crystal & symmetry & system & functional & remark & ionisation energy [eV] & experimental value \\
\hline
ordered GeS₀.₅Se₀.₅ & #11 & 2D form, 2-layer & PBE & - & 4.70 & GeS0.5Se0.5 (alloy, Pnma): ionisation energy 5.6 eV (XPS) \\
SnS2 & - & Se substituting for S in a sheet, 1 in 24 & PBEsol & - & 6.65 & - \\
MgBrI & #156 & 2D form, 1L & LDA & - & 6.24 & - \\
(100)-oriented tetragonal germanium(IV) oxide surface & - & 8.9-Å-thick slab & PBE & - & 8.28 & - \\
GeSb₂Se₂Te₂ & #160 & 2D form, 2-layer & rev-vdW-DF2 & doubtful & 5.77 & - \\
BiSbSTe₂ & - & point defect As_{Te} (next to 3 Sb) in a sheet, x_As = 7.14% & HSE06 & doubtful: the k-mesh, or the interpolation on it, may be too coarse & 5.42 & - \\
hafnium(IV) sulfide (HfS₂) & - & point defect S_{Hf}⁰ in a sheet, simulation box of 36 atoms & HSE06@PBE & doubtful & 6.85 & - \\
indium monoantimonide (InSb) & - & (110) facet, 11.7-Å-thick slab & r²SCAN & - & 4.76 & ionisation energy 4.84 eV (single crystal, (110) face, 1x1 surface) \\